GaAl$_{3}$N$_{4}$ in I$\bar{4}$2m, -4.5% biaxial strain in the (100) plane by GGA-PBE (remark: doubtful) -> CBM effective mass 0.39 m_0
KAg$_{3}$Cl$_{4}$ in Pm$\bar{3}$m by GGA-PBEsol -> CBM effective mass 0.28 m_0
HfSiC$_{2}$ in P3m1 by GGA-PBEsol -> CBM effective mass 0.34 m_0
hexagonal Li$_{3}$P in P6$_{3}$/mmc, +1% biaxial strain in the (11-20) plane by GGA-PBE -> CBM effective mass 0.30 m_0
KMgH$_{3}$ in Pm$\bar{3}$m, -0.75% uniaxial strain along [111] by mBJ -> CBM effective mass 0.45 m_0
LiBaAs in P$\bar{6}$m2, at 1 GPa by LDA (VWN) -> CBM effective mass 0.12 m_0
CdZnTe2 in P-4m2 by r²SCAN -> CBM effective mass 0.10 m_0
rock-salt SrS in Fm$\bar{3}$m by GGA-PBE -> CBM effective mass 0.41 m_0
γ-Mg$_{2}$SiO$_{4}$, at 7.5 GPa by BLYP -> CBM effective mass 0.42 m_0
SiSe$_{2}$ in P3$_{2}$21 by LDA -> CBM effective mass 0.42 m_0
MgZnSe$_{2}$ in R3m by LDA -> CBM effective mass 0.12 m_0
rock-salt PbTe by GGA-PBEsol -> CBM effective mass 0.12 m_0; vs experiment: electron mass 0.21 m_e (halite, density-of-states)
Al2PAs in P3m1, -1.2% biaxial strain in the (11-20) plane by GGA-PBEsol -> CBM effective mass 0.32 m_0
antifluorite Na2S in Fm-3m by GGA-PBE -> CBM effective mass 0.29 m_0
Sr2ZnN2 in I4/mmm, on the lattice of Ca2ZnN2 by TPSS (remark: doubtful) -> CBM effective mass 1.13 m_0
LiMgAs in F-43m by MS2 -> CBM effective mass 0.30 m_0
GaAlP$_{2}$ in P$\bar{4}$m2, +2% biaxial strain in the (001) plane by LDA+SOC -> CBM effective mass 0.29 m_0
ScAlAs$_{2}$ in P$\bar{4}$m2 by GGA-PBEsol -> CBM effective mass 0.46 m_0
LiBGeO$_{4}$ in I$\bar{4}$ by r2SCAN+D3(BJ) -> CBM effective mass 0.59 m_0
zinc-blende ZnO by WC -> CBM effective mass 0.12 m_0; vs experiment: ZnO (wurtzite, P63mc): electron mass 0.275 m_e (6 K, cyclotron resonance)
CsAu$_{3}$Te$_{2}$ in P$\bar{3}$m1 by WC -> CBM effective mass 0.30 m_0
3C-SiC, +4.5% biaxial strain in the (110) plane, other dimensions held by GGA-PBE -> CBM effective mass 0.30 m_0; vs experiment: unstrained SiC (zincblende, F-43m): electron mass 0.31 m_e
MgZn$_{2}$SSe$_{2}$ in I$\bar{4}$m2 by mBJ -> CBM effective mass 0.25 m_0
CaCd$_{2}$P$_{2}$ in P$\bar{3}$m1 by GGA-PBE -> CBM effective mass 0.12 m_0
dolomite (CaMgC$_{2}$O$_{6}$), at 3 GPa by GGA-PBE -> CBM effective mass 1.90 m_0
GaB$_{2}$P$_{3}$ in I$\bar{4}$m2 by PW91 -> CBM effective mass 0.33 m_0
α-AlH$_{3}$, at 5 GPa by GLLB-SC -> CBM effective mass 0.39 m_0
Na2Se in Fm-3m, on the lattice of Na2S by GGA-PBE -> CBM effective mass 0.23 m_0
antifluorite Rb$_{2}$Se, +1.2% biaxial strain in the (001) plane by GGA-PBEsol -> CBM effective mass 0.31 m_0
c-BN by LDA -> CBM effective mass 0.39 m_0
zinc-blende GaAs in F$\bar{4}$3m, at 6 GPa by GGA-PBEsol -> CBM effective mass 0.05 m_0; vs experiment: GaAs (F-43m) at ambient pressure: electron mass 0.066 m_e
fluorite CdF$_{2}$ by PBE+SOC -> CBM effective mass 0.38 m_0; vs experiment: electron mass 0.4 m_e